Simulation summary

Sr2HfRuO6 (I4/m, #87), (100) biaxial strain, ε = +1%; PBE; computed E_gap: 0.00 eV
CuScO2 (copper scandium oxide) (R3m, #160), keeping the CuGaO2 lattice; HSE06; computed smallest valence-to-conduction band gap at the same k-point: 1.128 eV; vs experiment: unstrained CuScO2 (3-layer polytype, R-3m): optical gap = 3.88 eV (powder, UV-vis absorption spectra)
4H-ZnS (P63mc), started as P63mc (form 2); PET-OMat-S (machine-learned potential); volume per atom: 20.2 Å^3/atom; vs experiment: volume = 19.81 Å³/atom (4-layer polytype, diffraction)
ordered Ga0.5Al0.5As (P3m1, #156); PBEsol; frequency of the lowest Γ-point optical mode (negative values denote imaginary frequencies): 40.94 cm⁻¹
SnBi (I-4m2), +3.6% biaxial strain in the (100) plane, other dimensions held; r2SCAN (remark: without LO-TO splitting); highest optical phonon frequency at Γ: 70 cm⁻¹
CuMg4As3 (P-6m2, #187), external pressure of 2 GPa; PBEsol; relative change in volume ΔV/V_0: -3.904 %
ordered Cs0.5Na0.5PbI3 (P4/mmm, #123); PBE0; computed smallest valence-to-conduction band gap at the same k-point: 2.596 eV
Nb4AsP3 (Cc), Cc order with 50% unlike pairs; PET-MAD-S 1.6 (machine-learned potential); volume per atom: 16.4 Å^3/atom
In5B2Sb7 (R3m, #160); MACE-MPA-0 (machine-learned potential); C44: 14.86 GPa
CoRu3 (P-6m2, #187); rSCAN (remark: doubtful); electronic DOS in a window of about ±0.2 eV centered on the Fermi energy: 1.222 states/eV per atom; mean magnitude of the group velocity on the Fermi surface: 3.952 10⁵ m/s
MoSi2-type Au2Al (I4/mmm, #139); r2SCAN; electronic DOS in a window of about ±0.2 eV centered on the Fermi energy: 0.226 states/eV per atom; mean magnitude of the group velocity on the Fermi surface: 12.27 10⁵ m/s
Mg4As2Te (P4/mmm); MACE-MPA-0 (machine-learned potential); C44: 15.27 GPa
ordered Nb0.5Ta0.5Si2 (Pmma, #51); SevenNet-0 (machine-learned potential); bulk modulus B_0: 164 GPa
LaTaO4 (lanthanum orthotantalate) (I-4m2, #119), keeping the YTaO4 lattice; PBEsol; avg. NN distance r_NN: 1.983 Å; average distance from the La site to its 4 nearest neighbors: 2.162 Å
TiNi2AuZn2 (P4mm); PBE; electronic DOS in a window of about ±0.2 eV centered on the Fermi energy: 0.760 states/eV per atom
ordered InSbS0.5Te2.5, sheet; PBEsol+D3(BJ); enthalpy of formation: -0.09 eV atom⁻¹
L12 Pd3Fe (Pm-3m, #221), (001) biaxial strain, ε = +1.2%; WC; computed E_gap: 0.00 eV; vs experiment: unstrained Pd3Fe (Pm-3m): band gap = 0 eV (a metal, no gap)
ordered Si0.5Sn0.5 (Fm-3m, #225); r2SCAN+rVV10 (remark: doubtful: it includes the strain energy of another functional's geometry); enthalpy of formation: 0.40 eV atom⁻¹
Pd2Si (P63/mmc); AM05; volume per atom: 13.7 Å^3/atom; vs experiment: Pd2Si (P-62m): volume = 13.94 Å³/atom (diffraction)
TiNbCo4Al2 (Pmm2), +1% uniaxial strain along [001]; RPBE; electronic DOS in a window of about ±0.2 eV centered on the Fermi energy: 0.950 states/eV per atom
ZrNb4C2N3 (R3m, #160); PET-MAD-S 1.6 (machine-learned potential); bulk modulus B_0: 263 GPa
Hf2TiSe6, sheet, +2% in-plane uniaxial strain perpendicular to the shortest lattice vector; PBE; EA: 5.18 eV
La2MnFeO6 (Fm-3m); PBE (remark: doubtful); theoretical density: 6.835 g/cm^3; avg. NN distance r_NN: 2.085 Å; length of lattice vector a: 7.780 Å; average distance from the Fe site to its 6 nearest neighbors: 1.980 Å
ordered Hf0.5Zr0.5NBr, sheet, +6% in-plane uniaxial strain perpendicular to the shortest lattice vector; HSE06; EA: 4.16 eV